Experiment gives Cs2NaYBr6 (Fm-3m) a volume of 36.12 Å³/atom (diffraction). According to PBEsol, elpasolite Cs2NaYBr6 [#225] has a V/N of 35.4 Å3/atom.
According to PBE, HfTiN2 [P4/mmm] has a V/N of 10.8 Å3/atom.
As measured, Zn3P2 (P42/nmc) has a band gap of 1.5 eV. According to HSE06@PBE, α-Zn3P2 [P42/nmc] has a calculated bandgap energy of 1.01 eV.
According to optB88-vdW, Al4Sb3P [#215] (at the lattice parameters of Ga4Sb3P) has a calculated Eg (direct) of 1.053 eV.
At the SevenNet-l3i5+D3(BJ) (machine-learned potential) level, aluminum lutetium oxide (AlLuO3) [#156] shows a V/N of 11.6 Å3/atom.
At the MACE-MPA-0 (machine-learned potential) level, Ba3HfTi2O9 [Pmm2] (+0.8% biaxial strain in the (001) plane) shows a V/N of 14.1 Å3/atom.
At the PBEsol level, cubic perovskite CsGeCl3 shows a reciprocal of the direction-averaged inverse hole effective mass of 0.056 m0, an arithmetic mean of the Voigt and Reuss shear moduli of 17.10 GPa, a Young's modulus (Voigt–Reuss–Hill average) of 43.46 GPa, an elastic stiffness c11 of 67.99 GPa and an elastic stiffness c12 of 13.43 GPa.
At the PBE level, AgCuAl2 [P2/m] shows a density of states at the Fermi energy of 0.322 states/eV per atom, a mean Fermi speed of 9.066 10⁵ m/s, an arithmetic mean of the Voigt and Reuss shear moduli of 29.06 GPa, a Young's modulus (Voigt–Reuss–Hill average) of 79.34 GPa, a νH of 0.365 and a longitudinal sound velocity vl (polycrystalline) of 4.745 km s⁻¹.
In the lab, SiC (phase not stated) shows a formation enthalpy of -65.3 kJ/mol (298 K, marked uncertain). At the optB86b-vdW level, SiC [#8] shows a heat of formation of -0.01 eV atom⁻¹.
At the GFN1-xTB (tight binding) level, Si3Sn [#115] (ε_biax = +0.8% in the (001) plane) (remark: without LO-TO splitting) shows a top zone-centre optical mode of 449 cm⁻¹.
At the GFN1-xTB (tight binding) level, indium gallium aluminum phosphide (InGaAlP3) [#8] (+0.5% uniaxial deformation along [010]) shows a V/N of 23.1 Å3/atom.
According to PBEsol, lead ruthenium oxide (PbRuO3) [#221] has a density of states within about 0.2 eV of the Fermi energy of 0.652 states/eV per atom, a DOS spin polarization near EF of -1.06 % and a maximum site-projected spin moment of 0.817 Bohr magnetons.
At the LDA level, hafnium silicide (HfSi) [#65] (at the lattice parameters of TiSi) shows a density of states within about 0.2 eV of the Fermi energy of 0.308 states/eV per atom and a mean Fermi speed of 7.274 10⁵ m/s.
According to LDA, FePS3 [C2/m] (-1.2% biaxial strain in the (001) plane) (remark: not the ground state; doubtful: the gap is so narrow that the bands may be crossed or inverted) has a calculated Eg (direct) of 0.101 eV.
In the lab, GeTe (Fm-3m) shows a volume of 27.27 Å³/atom (diffraction). At the PET-OMat-S (machine-learned potential) level, cubic GeTe shows a V/N of 27.0 Å3/atom.
Experimentally, unstrained HfO2 (P21/c) has a volume of 11.53 Å³/atom (diffraction). According to PBEsol, tetragonal HfO2 (-1% uniaxial deformation along [001]) has a V/N of 10.8 Å3/atom.